Computed values

According to PBE+D3(BJ), the (11-20) facet of ordered Ba0.5Ca0.5F2 (R-3m, rhombohedral) (8.4 Å film) has an ionisation energy of 6.45 eV.
According to rev-vdW-DF2, CdNi2Br6 (cadmium nickel bromide) (C2/m, monoclinic) has an a of 16.09 Å, a b-axis length of 3.749 Å, a lattice constant c of 7.730 Å, a ρ_calc of 5.178 g cm⁻³, an average nearest-neighbour interatomic distance of 2.566 Å and a conventional-cell β of 102.7 °.
In experiments on Co (Fm-3m), the saturation moment per atom is 1.74 μB (fcc, saturation magnetization). At the LDA level, Co (Fm-3m, cubic) shows a magnetization M of 1.58 Bohr magnetons per atom.
According to LDA, a neutral Zn vacancy (site 2 of 3) in MgZnO2 (P3m1) (36-atom cell, from the pure elements) (remark: doubtful: it includes the strain energy of another functional's geometry) has a defect formation energy of 6.40 eV.
At the r2SCAN level, lautite (CuAsS) (Pnma) shows a N(E) within ~0.4 eV of E_F of 0.069 states/eV per atom.
At the r2SCAN level, the (010) surface of GaAl4As5 (Cm) (6.0 Å film) shows an EA of 4.92 eV.
At the PBE+D3(BJ) level, a sheet of Hf2Se3S (Cm) (1 layer) shows an average nearest-neighbour interatomic distance of 2.608 Å, a vertical distance between the top and bottom atoms of 3.215 Å, an a of 3.704 Å and a b-axis length of 6.401 Å.
At the PET-OMat-S+D3(BJ) (machine-learned potential) level, a neutral Sb-on-Al antisite (next to 2 P and 2 Sb) in Al4P3Sb (Amm2) (32-atom cell, from the pure elements) shows a defect formation energy of 2.14 eV.
According to PBEsol, the (110) facet of CaF2-type PtAl2 (10.4 Å film) has a surface energy per unit area of 1.51 J m-2.
According to r2SCAN, the (001) facet of PbWS4 (lead tungsten sulfide) (I4_1/a, tetragonal) (11.6 Å film) (remark: doubtful: it includes the strain energy of another functional's geometry) has a surface energy per unit area of 0.10 J m-2.
At the HSE06@PBE level, a neutral O vacancy (site 2 of 4) in Y2TaNbO8 (C2) (24-atom cell) shows a calculated largest gap near E_F of 3.342 eV and a calculated E_gap (HOMO-LUMO) of 2.025 eV.
At the r²SCAN+D4 level, the (11-20) facet of Ga2NP (P3m1, trigonal) (3.5 Å film) shows a surface energy per unit area of 0.51 J m-2.
According to GFN1-xTB (tight binding), LiAg4Cl5 (lithium silver chloride) (P-1, triclinic) has a V/N of 19.6 A^3/atom.
According to HSE06@PBE, an isolated sheet of BiSb3Se2Te4 (Pm, monoclinic) (1 layer) has a calculated minimum direct band gap of 1.384 eV.
At the PBEsol level, the (001) surface of rock-salt SnAs (Fm-3m) (8.6 Å film) (remark: doubtful) shows a surface energy per unit area of 0.51 J m-2.
At the rVV10 level, antimony on the tellurium site (site 4 of 4) in SnGe4STe4 (Cm, monoclinic) (1 in 12) shows an a of 7.325 Å, a b-axis length of 4.201 Å, a lattice constant c of 18.85 Å, a mean dopant-site bond length (CN = 3) of 2.804 Å and a change in cell volume per atom of -0.099 %.
According to PBEsol, zirconium on the yttrium site in YAlO3 (yttrium aluminum oxide) (R32, rhombohedral) (1 in 8) has a net spin magnetization integrated over the cell of 0.998 μ_B and a highest spin magnetic moment among all atomic sites of 0.476 μ_B.
At the WC level, tellurium on the arsenic site in cubic antiperovskite Ba3NAs (25% Te) shows a calculated E_gap (HOMO-LUMO) of 0.000 eV.
According to HSE06, an isolated sheet of tetragonal AgI (P4/nmm, tetragonal) (2 layers) has an ionisation energy of 6.20 eV.
In experiments on ZrO2 (tetragonal, P42/nmc), the smallest direct gap is 5.87 eV (film, nanostructure, 5 nm layers in Al2O3 nanolaminate, Al2O3 absorption subtracted, optical transmission and reflection). According to HSE03, the (100) surface of ZrO2 (P42/nmc) (9.1 Å film) has a calculated minimum direct band gap of 4.255 eV.
At the PBEsol level, the (0001) facet of geikielite (MgTiO3) (4.6 Å film) shows an ionisation energy of 5.00 eV.
At the PBEsol level, the (100) facet of t-HfO2 (10.8 Å film) (remark: doubtful: it includes the strain energy of another functional's geometry) shows a surface energy per unit area of 1.15 J m-2.
At the LDA level, the (110) facet of CaH2 (calcium hydride) (Fm-3m, cubic) (22.8 Å film) (remark: doubtful: the k-points may have missed a band edge, or a crossing of bands) shows an ionisation energy of 2.59 eV.
According to r²SCAN+rVV10, WHfMoReSe8 (Pmm2, orthorhombic) has a magnetization M of 0.03 Bohr magnetons per atom.
According to PBE, Mg2SiGeO6 (R3, rhombohedral) has a ΔE_f of -2.42 eV/atom.
At the BLYP level, L12 Pt3Fe (remark: doubtful) shows a N(E) within ~0.4 eV of E_F of 1.076 states/eV per atom and a spin polarization P close to the Fermi level of -36.21 %.
As measured, TiO (C2/m) has a formation enthalpy of -542.6 kJ/mol (298 K, Kubaschewski thermochemical tables). At the PBEsol level, alpha-TiO shows a ΔE_f of -2.67 eV/atom.
According to PBEsol, RbAlO2 (rubidium aluminum oxide) (Fd-3m, cubic) has a calculated E_gap of 3.35 eV.
At the PBE+D3(BJ) level, Mo3SSe3Te2 (Cm, monoclinic) shows a ΔE_f of -0.58 eV/atom.
According to PBE, the (11-20) surface of NbMoN2 (P3m1) (4.4 Å film) has a surface energy per unit area of 2.46 J m-2.
At the PBE level, the (11-20) facet of ordered InP0.5Sb0.5 (R3m, rhombohedral) (6.7 Å film) shows an ionisation energy of 4.86 eV.
At the PBEsol level, barium on the cerium site in CeLaRu4 intermetallic (F-43m, cubic) (1 in 4) shows an a of 7.571 Å, a mean dopant-site bond length (CN = 16) of 3.258 Å and a change in cell volume per atom of 1.864 %.